{"compound": "trigonal Te", "space_group": "P3121", "system": "(0001) in-plane biaxial strain of -2%", "method": "PBEsol+D3(BJ)", "volume per atom [Å3/atom]": 29.3, "observed": "unstrained Te (P3121): volume = 33.94 Å³/atom (diffraction)"}
{"compound": "ordered Ta0.5Nb0.5Ni3", "space_group": "Pmm2", "method": "SevenNet-l3i5 (machine-learned potential)", "volume per atom [Å3/atom]": 12.4}
{"compound": "cubic perovskite SrTiO3", "system": "(001) in-plane biaxial strain of +2%", "method": "DFT (PBE)", "volume per atom [Å3/atom]": 12.6, "observed": "unstrained SrTiO3 (Pm-3m): volume = 11.85 Å³/atom (diffraction)"}
{"compound": "layered perovskite Sr2RuO4", "space_group": "I4/mmm", "system": "-1% uniaxial strain along [100]", "method": "DFT (PBE)", "volume per atom [Å3/atom]": 13.9, "observed": "unstrained Sr2RuO4 (I4/mmm): volume = 13.60 Å³/atom (diffraction)"}
{"compound": "HfV2TiSi4", "space_group": "Pmm2", "system": "at 10 GPa", "method": "MACE-MPA-0 (machine-learned potential)", "volume per atom [Å3/atom]": 13.4}
{"compound": "Fe2CoPdNi4", "space_group": "Pmmm", "system": "-0.75% uniaxial strain along [010]", "method": "DFT (PBEsol)", "volume per atom [Å3/atom]": 11.2}
{"compound": "NaAlTe2", "space_group": "I4/mcm", "system": "(001) in-plane biaxial strain of -1%", "method": "DFT (PBE)", "volume per atom [Å3/atom]": 29.7}
{"compound": "ScSn2VO6", "space_group": "P4/mmm", "method": "PBEsol+U", "volume per atom [Å3/atom]": 12.3}
{"compound": "hcp Ta", "space_group": "P63/mmc", "method": "EAM (force field)", "remark": "doubtful: it relaxed to a cell whose proportions differ from the given one's by over 8%", "volume per atom [Å3/atom]": 17.7, "observed": "Ta (P-421m): volume = 18.34 Å³/atom (diffraction)"}
{"compound": "CdZnW2O8", "space_group": "P2", "method": "PET-MAD-S 1.6 (machine-learned potential)", "volume per atom [Å3/atom]": 11.7}
{"compound": "ordered Mg0.5Zn0.5Se", "space_group": "P3m1", "method": "r2SCAN meta-GGA", "volume per atom [Å3/atom]": 24.5}
{"compound": "rhombohedral MoS2", "system": "(0001) in-plane biaxial strain of +0.5%", "method": "PET-MAD-S 1.6+D3(BJ) (machine-learned potential)", "volume per atom [Å3/atom]": 18.0, "observed": "unstrained MoS2 (R3m): volume = 17.68 Å³/atom (diffraction)"}
{"compound": "IrCuCd4Al2", "space_group": "R3m", "method": "DFT (PBE)", "volume per atom [Å3/atom]": 20.0}
{"compound": "HfMoS3Te", "space_group": "P3m1", "system": "(0001) in-plane biaxial strain of +1%", "method": "rev-vdW-DF2", "volume per atom [Å3/atom]": 21.7}
{"compound": "Mn2SiGe", "space_group": "P21", "method": "DFT (PBE)", "volume per atom [Å3/atom]": 12.2}
{"compound": "WPt6Al6", "space_group": "Cm", "method": "PET-OMat-S (machine-learned potential)", "volume per atom [Å3/atom]": 16.3}
{"compound": "ordered Mg0.75Zn0.25O", "space_group": "C2/m", "system": "(001) in-plane biaxial strain of +1.5%", "method": "optB88-vdW", "volume per atom [Å3/atom]": 9.9}
{"compound": "FeCoNi", "space_group": "Imm2", "system": "[010] axis strained uniaxially by +1.5%", "method": "MEAM (force field)", "volume per atom [Å3/atom]": 11.4}
{"compound": "B2NP", "space_group": "Cmm2", "method": "PBE+D3(BJ)", "volume per atom [Å3/atom]": 12.6}
{"compound": "ordered Sn0.5Si0.5S2", "space_group": "C2", "method": "PBEsol+D3", "remark": "doubtful: it relaxed to a cell whose proportions differ from the given one's by over 8%", "volume per atom [Å3/atom]": 24.6}
{"compound": "BaSrFeBiO6", "space_group": "F-43m", "system": "at 4 GPa", "method": "DFT (PBEsol)", "remark": "not the ground state", "volume per atom [Å3/atom]": 13.3}
{"compound": "zinc-blende InSb", "space_group": "F-43m", "method": "PBE+D3", "volume per atom [Å3/atom]": 36.0, "observed": "volume = 33.98 Å³/atom (diffraction)"}
{"compound": "fluorite-type LuH2", "space_group": "Fm-3m", "method": "TPSS", "volume per atom [Å3/atom]": 9.4, "observed": "volume = 10.62 Å³/atom (diffraction)"}
{"compound": "InAuP2O6", "space_group": "C2", "method": "PBE+D3(BJ)", "volume per atom [Å3/atom]": 14.7}